HSE06@PBE predicts that Ge2SSe (Pm) (+3% biaxial strain in the (001) plane, other dimensions held) has a theoretical band gap of 1.7 eV. In experiments on unstrained Ge2SSe (alloy, Pnma), the band gap is 1.28 eV (optical absorption). HSE06@PBE gives GaAl2N3 (Cm) a theoretical band gap of 4.5 eV. Experimentally, GaAl2N3 (alloy, P63mc) has a band gap of 4.87 eV (film, optical transmittance and reflectance). HSEsol predicts that Ba3Zr2S7 (I4/mmm) (-0.8% biaxial strain in the (001) plane) has a theoretical band gap of 1.2 eV. In experiments on unstrained Ba3Zr2S7 (P42/mnm), the band gap is 1.28 eV (single crystal, 295 K, photoluminescence peak). HSE06 gives ScMg2Se3F (P-6m2, no. 187) (biaxial ε∥ = +3%, (0001) plane) a theoretical band gap of 2.5 eV. GW (G0W0 from PBE) gives ordered Ga0.25Al0.75N (P3m1, no. 156) a theoretical band gap of 5.0 eV. Measurements on Ga0.25Al0.75N (alloy, P63mc) find a band gap of 5.2 eV (film, doped, 295 K, photoluminescence). revPBE gives BaSrZr2O6 (P4/mmm, no. 123) a theoretical band gap of 3.4 eV. PBE gives Sn2HfTiO6 (Pmm2, no. 25) a theoretical band gap of 1.6 eV. PBEsol0 predicts that titania-II (Pbcn, no. 60) has a theoretical band gap of 4.8 eV. In experiments on TiO2 (Pbcn), the band gap is 3.18 eV (powder, nanostructure, valence-loss EELS and UV-VIS diffuse reflectance). PBEsol gives Cd2HfTiO6 (R3) (on the lattice of Cd2HfZrO6) a theoretical band gap of 2.0 eV. LDA gives WMoS2Se2 (Cm, no. 8) a theoretical band gap of 0.9 eV. Experimentally, WMoS2Se2 (alloy, P63/mmc) has an optical gap of 1.74 eV (nanostructure, UV-Vis absorbance). PBEsol predicts that layered LiNiO2 (R-3m) has a theoretical band gap of 0.0 eV. When it is measured, the band gap is 0.4 eV (powder). GW (G0W0 from PBE) gives ordered In0.5Ga0.5S (P6_3mc, no. 186) a theoretical band gap of 1.9 eV. r2SCAN predicts that ordered Si0.5Ge0.5O2 (P2_1, no. 4) has a theoretical band gap of 4.9 eV. GW (G0W0 from PBEsol) predicts that rutile stannic oxide (P4_2/mnm, no. 136) (biaxial ε∥ = +3%, (001) plane) has a theoretical band gap of 1.7 eV. In experiments on unstrained SnO2 (rutile, P42/mnm), the band gap is 3.7 eV (0 K). HSE06@PBE gives MgZnSe2 (P3m1) (+2.25% uniaxial strain along [11-20], other dimensions held) a theoretical band gap of 2.4 eV. rev-vdW-DF2 predicts that an isolated sheet of WReS3Se (in-plane uniaxial ε = +3%, ⊥ shortest lattice translation, other dimensions kept constant) has a theoretical band gap of 0.0 eV. PBE gives MgZnO2 (P3m1) (+2% uniaxial strain along [0001]) a theoretical band gap of 1.6 eV. In experiments on Mg0.5Zn0.5O (alloy), the band gap is 4.5 eV (film, metastable solid solution). HSE06@PBE predicts that Cs3AuTe (P6_3/mmc, no. 194) has a theoretical band gap of 2.7 eV. LAK predicts that IrCoSi4 (R-3m, no. 166) (P = 16 GPa) has a theoretical band gap of 0.0 eV. PBE0 gives BiSb3Se3Te3 (R3m) a theoretical band gap of 0.9 eV. r2SCAN+rVV10 gives PbSi6C7 (R3m, no. 160) a theoretical band gap of 0.4 eV. GW (G0W0 from PBE) predicts that α-calcium fluoride has a theoretical band gap of 10.6 eV. In the lab, it shows a band gap of 12.0 eV (approximate value). PBE0 predicts that CdHgSSe (P3m1, no. 156) has a theoretical band gap of 1.5 eV. HSE06@PBE gives Cd4Zn2SSe5 (P3m1) (-1.5% biaxial strain in the (0001) plane, other dimensions held) a theoretical band gap of 1.5 eV. HSE06@PBE predicts that SnPtS4 (P2/m, no. 10) (P = 4 GPa) has a theoretical band gap of 0.7 eV. HSE06@PBE predicts that ordered WSe0.25Te1.75 (P3m1, no. 156) (biaxial ε∥ = -1%, (0001) plane) has a theoretical band gap of 1.0 eV. PBE0@PBE predicts that In2Ga3AlP6 (Cm, no. 8) (-1.5% uniaxial deformation along [010]) has a theoretical band gap of 2.7 eV. B3LYP gives Ti2Pt2GeSi (P-4m2, no. 115) (biaxial ε∥ = +0.75%, (001) plane) a theoretical band gap of 2.0 eV. revPBE predicts that galena (lead(II) sulfide) has a theoretical band gap of 0.7 eV. Experimentally, it has a band gap of 0.41 eV (direct). r2SCAN gives Ba2PbO4 (Pbam) a theoretical band gap of 1.6 eV. Experiment gives Ba2PbO4 (I4/mmm) a band gap of 1.45 eV (powder, diffuse reflectance). HSEsol predicts that α-titanium nitride bromide (Pmmn, no. 59) has a theoretical band gap of 1.5 eV. PBE predicts that RuZrMo4N6 (P3m1, no. 156) (lattice parameters set to HfZrMo4N6 values) has a theoretical band gap of 0.0 eV.